Calculated properties

At the r2SCAN level, full-Heusler Pd2ScSn shows a unit cell dimension a of 6.540 Å. Experiment gives Pd2ScSn (Fm-3m) a = 6.502 Å (polycrystal, powder X-ray diffraction).

According to r2SCAN, orthorhombic Ga4InTe7 in Pmn21, no. 31 has a unit cell dimension a of 17.30 Å, a b-axis lattice constant of 7.023 Å and a unit-cell parameter c of 6.894 Å.

At the r2SCAN level, an arsenic-for-selenium substitution (As_Se) (site 1 of 3) in orthorhombic ordered Cd0.75Hg0.25Se in Pmn21, no. 31 (1 in every 16 substituted) shows a unit cell dimension a of 8.649 Å, a b-axis lattice constant of 7.515 Å, a unit-cell parameter c of 7.134 Å, an avg. dopant–NN distance (4 neighbors) of 2.580 Å and a relative variation of the volume per atom of -0.218 %.

At the r2SCAN level, V2CGe in R3m shows a unit cell dimension a of 2.968 Å, a unit-cell parameter c of 18.39 Å, a crystallographic density Dx of 6.625 g/cm^3, a mean nearest-neighbor separation of 2.172 Å and a smallest interatomic separation of 2.025 Å. Experiment gives V2CGe (P63/mmc) a density of 6.5 g/cm³.

At the r2SCAN level, triclinic Pb7Se6Te in P-1, no. 2 shows a unit cell dimension a of 6.241 Å, a b-axis lattice constant of 7.630 Å and a unit-cell parameter c of 9.847 Å.

According to r2SCAN, orthorhombic La3Sb4Y in Cmmm, no. 65 has a unit cell dimension a of 9.154 Å, a b-axis lattice constant of 12.95 Å and a unit-cell parameter c of 4.584 Å.

According to r2SCAN, rhombohedral Ge3Si10Sn in R3m, no. 160 has a unit cell dimension a of 3.929 Å and a unit-cell parameter c of 67.75 Å.

According to r2SCAN, a gold-for-cobalt substitution (Au_Co) in monoclinic CoPd3Si4 in Pm, no. 6 (1 in every 4 substituted) has a unit cell dimension a of 5.510 Å, a b-axis lattice constant of 3.421 Å, a unit-cell parameter c of 6.049 Å, an avg. dopant–NN distance (6 neighbors) of 2.557 Å and a relative variation of the volume per atom of 2.573 %.

At the r2SCAN level, monoclinic Ir3MnNb2 in P2/m, no. 10 shows a unit cell dimension a of 4.007 Å, a b-axis lattice constant of 3.767 Å, a unit-cell parameter c of 6.351 Å, a crystallographic density Dx of 14.92 g/cm^3, a mean nearest-neighbor separation of 2.721 Å and a mean nearest-neighbour (NN) distance of manganese for a coordination number of 12 of 2.759 Å.

According to r2SCAN, tetragonal Ba3O6Zr2 in I4/mmm, no. 139 has a unit cell dimension a of 4.204 Å and a unit-cell parameter c of 21.77 Å.

According to HSE06, orthorhombic ordered Mg0.5Zn0.5Te in Fdd2, no. 43 has a unit cell dimension a of 8.937 Å, a b-axis lattice constant of 8.939 Å, a unit-cell parameter c of 12.54 Å, a crystallographic density Dx of 4.574 g/cm^3, a mean nearest-neighbor separation of 2.700 Å and a mean nearest-neighbour (NN) distance of zinc for a coordination number of 4 of 2.671 Å.

According to r2SCAN, Zr substituting for In in TiAl3-type Pd3In in I4/mmm (1 in 8) has a unit cell dimension a of 4.102 Å, a unit-cell parameter c of 7.612 Å, an avg. dopant–NN distance (12 neighbors) of 2.812 Å and a relative variation of the volume per atom of 0.205 %.

At the PBEsol level, a (100)-oriented film of MgPdSr (ca. 8 Å thick) shows a unit cell dimension a of 4.461 Å, a b-axis lattice constant of 8.630 Å, a mean nearest-neighbor separation of 2.794 Å and an out-of-plane distance between the outermost atoms of 6.426 Å.

According to r2SCAN, Ni substituting for Cu in 2H-YCuO2 in P63/mmc (1 in 8) has a unit cell dimension a of 3.534 Å, a unit-cell parameter c of 11.34 Å, an avg. dopant–NN distance (2 neighbors) of 1.792 Å and a relative variation of the volume per atom of -0.083 %.

At the r2SCAN level, a lead-for-tantalum substitution (Pb_Ta) in orthorhombic N4Nb2TaV in Pmm2, no. 25 (1 in every 4 substituted) shows a unit cell dimension a of 2.931 Å, a b-axis lattice constant of 5.703 Å, a unit-cell parameter c of 5.070 Å, an avg. dopant–NN distance (6 neighbors) of 2.372 Å and a relative variation of the volume per atom of 2.627 %.

At the PBEsol level, Au substituting for Ag (6-fold site) in Ag5Se4 in I4/m (1 in 15) shows a unit cell dimension a of 10.10 Å, a unit-cell parameter c of 4.248 Å, an avg. dopant–NN distance (6 neighbors) of 2.759 Å and a relative variation of the volume per atom of -0.320 %.

According to PBEsol, an iron-for-ruthenium substitution (Fe_Ru) in tetragonal Al5Mo2Ru in P4/mmm, no. 123 (1 in every 4 substituted) has a unit cell dimension a of 3.785 Å, a unit-cell parameter c of 8.157 Å, an avg. dopant–NN distance (12 neighbors) of 2.671 Å and a relative variation of the volume per atom of -0.448 %.

At the r2SCAN level, Ge substituting for Ga in Y2PdGa in P4/mmm (1 in 8) shows a unit cell dimension a of 3.503 Å, a unit-cell parameter c of 7.218 Å, an avg. dopant–NN distance (8 neighbors) of 3.075 Å and a relative variation of the volume per atom of -0.026 %.

According to r2SCAN, a sodium-for-zirconium substitution (Na_Zr) (site 1 of 4) in trigonal Te6Zr5 in P-3m1, no. 164 (1 in every 15 substituted) has a unit cell dimension a of 12.11 Å, a unit-cell parameter c of 6.946 Å, an avg. dopant–NN distance (6 neighbors) of 3.046 Å and a relative variation of the volume per atom of 1.992 %.

At the r2SCAN level, an iron-for-cobalt substitution (Fe_Co) (site 4 of 4) in rhombohedral Co7Cu in R-3m, no. 166 (x_Fe = 14.3%) shows a unit cell dimension a of 2.489 Å, a unit-cell parameter c of 49.35 Å, an avg. dopant–NN distance (12 neighbors) of 2.527 Å and a relative variation of the volume per atom of 1.333 %.

According to r2SCAN, rhombohedral ordered PbSe0.625Te0.375 in R-3m, no. 166 has a unit cell dimension a of 4.463 Å and a unit-cell parameter c of 87.36 Å.

According to r2SCAN+D3(BJ), a chlorine-for-selenium substitution (Cl_Se) in rhombohedral ordered GaSe0.5S0.5 in R3m, no. 160 (1 in every 7 substituted) has a unit cell dimension a of 3.655 Å, a unit-cell parameter c of 23.57 Å, an avg. dopant–NN distance (3 neighbors) of 2.516 Å and a relative variation of the volume per atom of -0.953 %.

At the PBEsol level, FeCoAs in P-62m shows a unit cell dimension a of 5.888 Å and a unit-cell parameter c of 3.542 Å.

According to PBEsol, tetragonal LaO4Ta in I41/a, no. 88 has a unit cell dimension a of 5.377 Å, a unit-cell parameter c of 11.46 Å, a crystallographic density Dx of 7.696 g/cm^3, a mean nearest-neighbor separation of 1.978 Å and a smallest interatomic separation of 1.878 Å.

According to r2SCAN, orthorhombic CoV15 in Cmmm, no. 65 has a unit cell dimension a of 5.911 Å, a b-axis lattice constant of 8.396 Å and a unit-cell parameter c of 8.362 Å.

According to r2SCAN, a zinc-for-indium substitution (Zn_In) in orthorhombic As3Ga2In2P in Cmm2, no. 35 (1 in every 8 substituted) has a unit cell dimension a of 8.158 Å, a b-axis lattice constant of 8.190 Å, a unit-cell parameter c of 5.846 Å, an avg. dopant–NN distance (4 neighbors) of 2.434 Å and a relative variation of the volume per atom of -1.707 %.

According to r2SCAN, a lead-for-indium substitution (Pb_In) in orthorhombic B2GaInP4 in Amm2, no. 38 (1 in every 4 substituted) has a unit cell dimension a of 3.538 Å, a b-axis lattice constant of 7.109 Å, a unit-cell parameter c of 10.77 Å, an avg. dopant–NN distance (4 neighbors) of 2.540 Å and a relative variation of the volume per atom of 0.643 %.

According to r2SCAN, Rh3InPbS2 in R-3m has a unit cell dimension a of 5.688 Å and a unit-cell parameter c of 13.81 Å. As measured, it has a = 5.62, c = 13.69 Å (hexagonal).

According to r2SCAN+D3(BJ), monoclinic S8Ta5 in C2/m, no. 12 has a unit cell dimension a of 25.41 Å, a b-axis lattice constant of 3.253 Å, a unit-cell parameter c of 5.745 Å, a crystallographic density Dx of 8.305 g/cm^3, a mean nearest-neighbor separation of 2.448 Å and an interaxial angle β in the conventional cell of 102.1 deg.

According to HSE06, trigonal I6MnSbTl in P312, no. 149 has a unit cell dimension a of 7.650 Å, a unit-cell parameter c of 7.771 Å, a crystallographic density Dx of 4.817 g/cm^3, a mean nearest-neighbor separation of 3.004 Å and a smallest interatomic separation of 2.924 Å.

According to r2SCAN, a copper-for-gallium substitution (Cu_Ga) in hexagonal GaP (1 in every 18 substituted) has a unit cell dimension a of 3.822 Å, a unit-cell parameter c of 6.342 Å, an avg. dopant–NN distance (4 neighbors) of 2.277 Å and a relative variation of the volume per atom of -0.970 %.

According to r2SCAN, a bromine-for-sulfur substitution (Br_S) (next to 2 Th) in triclinic Cs2H2S4Th in P-1, no. 2 (1 in every 16 substituted) has a unit cell dimension a of 4.146 Å, a b-axis lattice constant of 7.717 Å, a unit-cell parameter c of 9.229 Å, an avg. dopant–NN distance (2 neighbors) of 3.063 Å and a relative variation of the volume per atom of 0.438 %.